Simulation summary

Formula & Symmetry & System & Functional & Result & measured \\
\hline
ordered SrTe0.4S0.6 & R-3m & compare: mixture & LDA & V0 (LDA) 29.08 Å³/atom; energy of formation ΔEf (DFT-LDA) -2.041 eV/atom & - \\
hcp aluminum & - & compare: elements & LDA & V0 (LDA) 15.94 Å³/atom; energy of formation ΔEf (DFT-LDA) 0.032 eV/atom & Al (Fm-3m): volume = 16.41 Å³/atom (diffraction) \\
Mg2Ni3Cu & R-3m & compare: elements & LDA & V0 (LDA) 12.49 Å³/atom; energy of formation ΔEf (DFT-LDA) -0.197 eV/atom & - \\
Ba3Cu4Si2 & Cmmm & compare: mixture & LDA & V0 (LDA) 23.05 Å³/atom; energy of formation ΔEf (DFT-LDA) -0.131 eV/atom & - \\
MgZrNi3ZnSb3 & Cm & compare: mixture & LDA & V0 (LDA) 17.45 Å³/atom; energy of formation ΔEf (DFT-LDA) -0.503 eV/atom & - \\
SrZn2 & Imma & compare: elements & LDA & V0 (LDA) 21.36 Å³/atom; energy of formation ΔEf (DFT-LDA) -0.238 eV/atom & volume = 24.28 Å³/atom (diffraction) \\
TaW2Pd & P4/nmm & compare: mixture & LDA & V0 (LDA) 15.51 Å³/atom; energy of formation ΔEf (DFT-LDA) -0.203 eV/atom & - \\
Ca3Ir2 & R-3 & compare: mixture & LDA & V0 (LDA) 22.54 Å³/atom; energy of formation ΔEf (DFT-LDA) -0.212 eV/atom; largest atomic magnetic moment in the local density approximation 0.00 μB & - \\
La2N3H3 & C2/m & compare: mixture & LDA & V0 (LDA) 13.78 Å³/atom; energy of formation ΔEf (DFT-LDA) -1.046 eV/atom & - \\
Ta6In3C4 & P-6m2 & compare: mixture & LDA & V0 (LDA) 14.26 Å³/atom; energy of formation ΔEf (DFT-LDA) -0.523 eV/atom & - \\
Sr15LaAcHf15O48 & P1 & compare: mixture & LDA & V0 (LDA) 13.34 Å³/atom; energy of formation ΔEf (DFT-LDA) -3.692 eV/atom & - \\
Ni2IrPt2 & R-3m & compare: mixture & LDA & V0 (LDA) 12.88 Å³/atom; energy of formation ΔEf (DFT-LDA) -0.014 eV/atom; largest atomic magnetic moment in the local density approximation 0.00 μB & - \\
PaCu2Si2 & I4/mmm & compare: elements & LDA & V0 (LDA) 14.96 Å³/atom; energy of formation ΔEf (DFT-LDA) -0.475 eV/atom; largest atomic magnetic moment in the local density approximation 0.00 μB & - \\
K2Ba5F12 & R-3m & compare: mixture & LDA & V0 (LDA) 18.91 Å³/atom; energy of formation ΔEf (DFT-LDA) -3.843 eV/atom & - \\
ZnIn6Al2SnN10 & P1 & compare: mixture & LDA & V0 (LDA) 13.53 Å³/atom; energy of formation ΔEf (DFT-LDA) -0.453 eV/atom & - \\
BeSiP2 & I-42d & compare: mixture & LDA & V0 (LDA) 16.14 Å³/atom; energy of formation ΔEf (DFT-LDA) -0.396 eV/atom & - \\